Calculated properties

r2SCAN predicts that tetragonal MnLi₂SiSe₄ (I4̄2m) (+2.25% biaxial strain in the (001) plane, other dimensions held) has a magnetization M of 0.62 μB per atom.
r2SCAN+D3(BJ) predicts that triclinic C₂₆H₈Cl₂F₁₄N₂O₄ (P1̄) (remark: doubtful: two programs disagree under rVV10) has an average electron effective mass of 3.88 mₑ.
PET-OMat-S (machine-learned potential) predicts that B19 AuTi martensite (-0.75% uniaxial strain along [010]) has a volume of 17.1 Å^3/atom. In experiments on unstrained AuTi (Pm-3m), the volume is 17.23 Å³/atom (diffraction).
SevenNet-l3i5 (machine-learned potential) gives orthorhombic Pt₂Mo (Immm) (+2% biaxial strain in the (010) plane) a volume of 15.6 Å^3/atom. In experiments on unstrained Pt2Mo (Immm), the volume is 15.06 Å³/atom (diffraction).
PBEsol predicts that monoclinic AlNiLa (C2/m) (remark: without LO-TO splitting) has a maximum zone-center phonon frequency (no LO-TO splitting) of 316 cm^-1.
PBEsol predicts that HfGeW2Si2 (Amm2) has a mean density of states in a window of roughly ±0.2 eV centred on EF of 0.471 states/eV per atom.
HSE06 gives orthorhombic Ga₂CaSe₂Te₂ (Cccm) an average electron effective mass of 0.33 mₑ.
r2SCAN predicts that orthorhombic Pd₂Co₅ (Immm) (spins ferromagnetic) has a magnetization M of 1.41 μB per atom.
EAM (force field) gives orthorhombic AlCuZr (Imma) (-3% uniaxial strain along [010]) an elastic strain energy of 4.289 meV/atom and a uniaxial tensile stress (negative in compression) of -2.837 GPa.
HSE12s predicts that TlI-type stannous sulfide (+3% biaxial strain in the (001) plane) has a calculated minimum direct band gap of 1.212 eV. In experiments on unstrained SnS (alpha-SnS, orthorhombic Pnma), the smallest direct gap is 1.39 eV (single crystal, 27 K, spectroscopic ellipsometry).
r2SCAN gives monoclinic RuTa₅ (C2/m) a mean density of states in a window of roughly ±0.2 eV centred on EF of 0.671 states/eV per atom.
r2SCAN+rVV10 predicts that tetragonal WOBr₄ (tungsten tetrabromide oxide) (I4) has a calculated bandgap energy of 1.27 eV.
r2SCAN+D3(BJ) gives HgTeSe2 (C2/m) a G_VRH of 17.26 GPa, a Young's modulus (Voigt–Reuss–Hill average) of 44.06 GPa and a Poisson's ratio (Voigt–Reuss–Hill average) of 0.277.
r2SCAN gives monoclinic FeCaOTe (P2₁/m) (-1% biaxial strain in the (001) plane) a largest local spin magnetic moment μ_spin of 3.407 μ_B, an elastic strain energy of 1.903 meV/atom and an average in-plane normal stress (+ tensile, − compressive) of -1.395 GPa.
optB88-vdW predicts that monoclinic AlGaIn₄N₃As₃ (Cm) (at 5 GPa) has a mean density of states in a window of roughly ±0.4 eV centred on EF of 0.162 states/eV per atom.
PBEsol gives tetragonal Al₈Cu₄Np (I4/mmm) (+1.5% biaxial strain in the (001) plane) a lattice constant a of 8.870 Å, a c lattice constant of 5.013 Å, a ρ of 5.954 g/cm³, a mean nearest-neighbour distance of 2.623 Å, a shortest Np nearest-neighbour distance of 3.070 Å and a largest Np–ligand distance in the first coordination shell of 3.377 Å.
PBEsol gives orthorhombic Bi₂TeO₆ (Cmce) (-2% biaxial strain in the (100) plane) a calculated bandgap energy of 1.37 eV.
r2SCAN predicts that tetragonal AlZn₃La (I4mm) (+0.8% uniaxial strain along [110]) has a mean transverse normal strain of -0.230 %.
optB88-vdW gives trigonal Pt₂TeSe₆ (P3̄1m) (remark: doubtful: it relaxed to a cell whose proportions differ from the given one's by over 8%; without LO-TO splitting) a maximum zone-center phonon frequency (no LO-TO splitting) of 203 cm^-1.
MACE-MPA-0 (machine-learned potential) predicts that Ba4RhP (C2/m) has a bulk modulus of 8 GPa.
BEEF-vdW gives monoclinic Sn₄Au₂Ni (C2/m) (remark: doubtful: it includes the strain energy of another functional's geometry) a heat of formation of -0.12 eV/atom.
HSE06 gives C54 titanium digermanide (+1% uniaxial strain along [100]) a mean density of states in a window of roughly ±0.2 eV centred on EF of 0.268 states/eV per atom, an elastic strain energy of 0.916 meV/atom and a uniaxial tensile stress (negative in compression) of 2.071 GPa.
vdW-DF-cx gives tetragonal WHfO₄ (I4₁md) a mean density of states in a window of roughly ±0.4 eV centred on EF of 0.391 states/eV per atom.
HSE06 predicts that hexagonal V₃Ta₄ (P6/mmm) has a C33 of 338.1 GPa, a C44 of 73.35 GPa, a Poisson's ratio (Voigt–Reuss–Hill average) of 0.376, a longitudinal wave velocity of the polycrystalline aggregate of 4.721 km s⁻¹, a transverse elastic wave velocity in the polycrystal of 2.105 km s⁻¹ and a θD^el of 280.1 K.
r2SCAN predicts that Pt10CoNi (P2/m) (remark: not the ground state) has a volume of 15.0 Å^3/atom.
PBEsol gives A15 Nb3Ge (Pm-3n) (-1% biaxial strain in the (111) plane) (remark: doubtful: the cells may differ in a second way, such as a distortion that only some of them made, so their differences needn't come from the stated change) a mean density of states in a window of roughly ±0.2 eV centred on EF of 1.294 states/eV per atom, an elastic strain energy of 1.574 meV/atom and an average in-plane normal stress (+ tensile, − compressive) of -2.362 GPa.
LDA predicts that triclinic In₂LiAgTe₄ (P1) (remark: doubtful: it includes the strain energy of another functional's geometry) has a relative energy E_rel (reference: I4̄ ordering) of 34.13 meV/atom.
LDA predicts that tetragonal Fe₂NbTiTa₄ (P4/mmm) has a magnetization M of 0.07 μB per atom.
BEEF-vdW gives rhombohedral TiMnSc₂O₆ (R3) a largest local spin magnetic moment μ_spin of 4.376 μ_B.
r2SCAN predicts that orthorhombic MnRb₂Br₄ (Fmmm) (+1% uniaxial strain along [001]) has a magnetization M of 0.00 μB per atom.
PBEsol gives orthorhombic PbCdPSb (I2₁2₁2₁) a mean density of states in a window of roughly ±0.2 eV centred on EF of 0.114 states/eV per atom.
rVV10 predicts that monoclinic VHfSe₃Te (Pm) has a heat of formation of -0.81 eV/atom.